DFT results

1. SnGe3Si2N8 [Pm]: PET-MAD-S 1.6 (machine-learned potential) Debye temperature (elastic) 578.6 K
2. Al10P8SbAs [Pm]: PET-MAD-S 1.6+D3(BJ) (machine-learned potential) Debye temperature (elastic) 472.1 K
3. ordered Nb0.5Ta0.5Si [P4/mmm]: GGA-PBEsol Debye temperature (elastic) 369.3 K
4. Ge11Sn [Cm]: SevenNet-0 (machine-learned potential) Debye temperature (elastic) 161.0 K
5. Al3PAs2 [I-4m2]: GGA-PBEsol Debye temperature (elastic) 420.6 K
6. InAl3SbAs3 [Cm]: MACE-MPA-0 (machine-learned potential) Debye temperature (elastic) 285.5 K
7. B2 CoAl [Pm-3m], in the CoFe lattice: r2SCAN+rVV10 Debye temperature (elastic) 631.0 K; vs expt.: unstrained CoAl (Pm-3m): Debye temperature = 630 K (calorimetric, adiabatic low-temperature calorimetry)
8. face-centered cubic Co: GGA-PBE Debye temperature (elastic) 497.1 K; vs expt.: Debye temperature = 410 K (cubic)
9. Si-III: GGA-PBEsol (remark: doubtful) Debye temperature (elastic) 609.6 K; vs expt.: Debye temperature = 517 K (polycrystal, calorimetric, low-temperature heat capacity)
10. α-MoB2: BLYP Debye temperature (elastic) 724.5 K; vs expt.: MoB2 (phase not stated): Debye temperature = 534 K (calorimetric, low-temperature heat capacity)
11. wurtzite AlAs [P63mc]: GGA-PBE Debye temperature (elastic) 378.2 K; vs expt.: AlAs (cubic, F-43m): Debye temperature = 417 K (300 K)
12. Al7P6As [Cm]: PET-MAD-S 1.6 (machine-learned potential) Debye temperature (elastic) 512.7 K